Computed values

As measured, MgGeO3 (Pbca) has an optical gap of 5.68 eV (polycrystal, 295 K, diffuse reflectance). We ran HSE06 on ilmenite-type magnesium metagermanate (space group R-3) and found that its calculated widest gap near the Fermi level is 5.951 eV and its calculated gap between filled and empty levels is 5.951 eV.
We ran AM05 on the (001) surface of Ca5Pt2 (space group C2/c) (11.2 Å film) and found that its density of states within about 0.2 eV of the Fermi level is 0.437 states/eV per atom.
When Sc₄InGaN₂ (space group P-6m2) is calculated with PBEsol, the volume is 16.1 Å³ per atom.
When In₃NAsSb (space group Imm2) is calculated with HSEsol, the density of states within about 0.4 eV of the Fermi level is 0.114 states/eV per atom.
We ran PBEsol+DMFT on Fe₁₂PdPt₃ (space group Im-3m) and found that its largest lasting moment of a d shell in the paramagnet is 1.991 μB, its largest instantaneous moment of a d shell is 2.494 μB and its mass enhancement of the quasiparticles is 4.614.
We ran r2SCAN on Mg₂PdAu₃Zn₁₀ (space group Cm) (remark: doubtful) and found that its energy of mixing from MgPd2Zn5 and MgAu2Zn5 in the Immm structure is 4.462 meV/atom.
We ran r²SCAN+D3(BJ)-ATM on In substituting for Ag in AgCu7 (space group Cmmm) (1 in 4) and found that its density of states within about 0.4 eV of the Fermi level is 0.287 states/eV per atom.
We ran PET-MAD-S 1.6 (machine-learned potential) on indium substituting for gold in CaAuZn₃ (space group C2/c) (1 in 6) (remark: doubtful: it relaxed to a cell whose proportions differ from the given one's by over 8%) and found that its substitution energy is 0.67 eV.
We ran r²SCAN+SOC on a neutral aluminum vacancy (6-fold site) in Rh₂Al₃ (space group P-3m1) (30-atom cell) and found that its density of states within about 0.4 eV of the Fermi level is 0.485 states/eV per atom.
We ran r2SCAN on zinc substituting for manganese in HfMn₄Al (space group F-43m) (1 in 16) and found that its density of states within about 0.4 eV of the Fermi level is 0.661 states/eV per atom, its spin polarisation near the Fermi level is -18.97 % and its largest spin moment on one atom is 3.491 μB.
When a neutral gold-on-copper antisite defect (next to 1 Au and 11 Cu) in AuCu₄ (space group Immm) (35-atom cell, Cu-rich) is calculated with PET-OMAD-S (machine-learned potential), the defect formation energy is -0.05 eV.
When Pt12AuSb3 (space group P4/mmm) is calculated with r2SCAN, the lattice constant a is 4.031 Å and the lattice constant c is 16.23 Å.
When indium substituting for magnesium in MgSnSb₂ (space group I-42d) (1 in 10) is calculated with MACE-MPA-0 (machine-learned potential), the substitution energy is 0.35 eV.
When the (001) surface of TaPd2 (space group I4/mmm) (4.2 Å film) is calculated with HSE06, the density of states within about 0.2 eV of the Fermi level is 0.871 states/eV per atom.
When MgPd2Zn (space group P4/mmm) is calculated with r2SCAN, the density of states within about 0.4 eV of the Fermi level is 0.227 states/eV per atom, the shear modulus (Hill average) is 53.51 GPa, the Young's modulus (Hill average) is 141.1 GPa, the elastic constant C11 is 186.9 GPa, the elastic constant C12 is 101.8 GPa and the elastic constant C13 is 111.2 GPa.
When a freestanding sheet of Sn₃Ge₂S₅Se₅ (space group Cm) (2 layers) is calculated with r²SCAN+D3(BJ), the mean distance to the nearest neighbour is 2.531 Å, the height between the outermost atoms is 9.273 Å and the mean spacing of the layers is 6.078 Å.